DFT results

According to r2SCAN, lithium nitride hydride (001) (I41/a) (film 9.8 angstroms in thickness) has a distance between the film's outermost nuclei of 9.081 Å and a shortest distance between two atoms of 1.854 Å.

At the HSE06@PBE level, CdI2-type hafnium(IV) selenide shows a calculated smallest direct gap of 2.284 eV. In the lab, it shows a smallest direct gap of 2.02 eV (1T, reflectivity).